Simulation summary

RbGaH4 in F-43m, +1% biaxial strain in the (111) plane, other dimensions held by hybrid DFT (HSE06) => calculated smallest direct gap 6.098 eV
intermetallic Ni3Cu2Pt in C2/m, #12 by DFT (PBEsol) => energy of mixing from NiPt and NiCu in the R-3m structure -6.457 meV/atom, Poisson's ratio (Hill average) 0.336, longitudinal speed of sound in a polycrystal 5.189 km/s, transverse speed of sound in a polycrystal 2.580 km/s, elastic Debye temperature 381.2 K
B2 MnPd in Pm-3m, #221, +1% biaxial strain in the (110) plane by DFT (PBEsol) (remark: not the ground state) => density of states within about 0.2 eV of the Fermi level 0.577 states/eV per atom, spin polarisation near the Fermi level -53.95 %, largest spin moment on one atom 3.961 μB, energy relative to the unstrained cell 2.098 meV/atom, mean in-plane stress, positive in tension 2.294 GPa [measured: unstrained MnPd (CuAuI type, P4/mmm): ordered moment 4.4 μB (for Mn, 298 K, neutron diffraction)]
intermetallic TaRh2Zn in P4/mmm, #123 by PET-MAD-S 1.6 (machine-learned potential) => shear modulus (Hill average) 58.16 GPa, Young's modulus (Hill average) 158.6 GPa, elastic constant C11 243.8 GPa, elastic constant C12 142.9 GPa, elastic constant C13 185.4 GPa, elastic constant C33 242.9 GPa
ZrAgZnIn in Cmm2 by MACE-MPA-0 (machine-learned potential) => highest zone-centre vibration of the computed cell 160.8 cm⁻¹
CsBa2TaO5 (cesium barium tantalum oxide) in Immm, #71 by DFT (PBEsol) => mean electron mass 0.96 electron masses
intermetallic BaAu in P63/mmc, #194 by PET-OMAD-S (machine-learned potential) => energy of formation -0.56 eV per atom
stannite Cu2HgGeS4 in I-42m by PBEsol+D3(BJ) => volume 19.1 Å³ per atom [measured: volume 19.84 Å³/atom (diffraction)]
SrPbNb2O8 in C2/m by DFT (PBEsol) => elastic Debye temperature 274.9 K
AuOSY in Cm, #8 by DFT (r2SCAN) => volume 20.6 Å³ per atom
Ni2SiO4 in Fd-3m, +1.5% biaxial strain in the (111) plane by TASK => net moment 0.57 μB per atom
intermetallic Nb2AlMo in P4/mmm, #123 by MACE-MPA-0 (machine-learned potential) => elastic constant C44 54.97 GPa, Poisson's ratio (Hill average) 0.329, longitudinal speed of sound in a polycrystal 5.758 km/s, transverse speed of sound in a polycrystal 2.906 km/s, elastic Debye temperature 378.1 K